Simulation summary

Formula & Symmetry & System & Method & Volume [Å³/atom] & measured \\
\hline
WNbCN & #156 & - & DFT-PBEsol & 10.6 & - \\
arsenic trisulfide & #2 & +1% axial strain in the [010] direction & r2SCAN+D3(BJ) & 24.7 & unstrained As2S3 (P-1): volume 24.42 Å³/atom (diffraction) \\